Calculated properties

| crystal | symmetry | case | experiment | functional | result |
|---|---|---|---|---|---|
| hexagonal Ba1 Cd1 O1 Po1 | P6$_{3}$mc | - | - | PBEsol | average electron effective mass 0.10 mₑ |
| orthorhombic BaSi$_{2}$ | Pnma | -1% strain applied along the [010] axis | - | r2SCAN | d$_{max}$ from Ba to its first coordination shell 3.926 angstrom; average transverse strain 0.308 % |
| Mg2GeZnO4 | Pmm2 | on the lattice of Mg2SnZnO4 | - | optB88-vdW | theoretical minimum direct energy gap 2.145 eV |
| orthorhombic O7 Sr2 Ta2 | Cmcm | at 15 GPa | O7 Sr2 Ta2 (Cmcm) at ambient pressure: band gap 4.6 eV | HSE06 | theoretical minimum direct energy gap 4.234 eV |